First-principles data

Ti3C2N in P-3m1, lattice parameters set to Zr3C2N values | PBEsol | mean density of states in a window of roughly ±0.2 eV centred on EF: 0.305 states/eV per atom
BaCa2Ta2O8 in R3m | PBEsol | average volume per atom: 15 Å³ per atom
RbAlPH in P6_3mc, +3% equibiaxial strain in (0001) | PET-OMAD-S (machine-learned potential) | lowest optical-branch frequency at the BZ center (negative for an imaginary mode): 60.77 cm⁻¹
titanium nitride bromide (TiNBr) in R-3m, uniaxial [11-20] strain of -2% | optB88-vdW | average volume per atom: 16 Å³ per atom; vs experimental value: unstrained TiNBr (Pmmn): volume 18.26 Å³/atom (diffraction)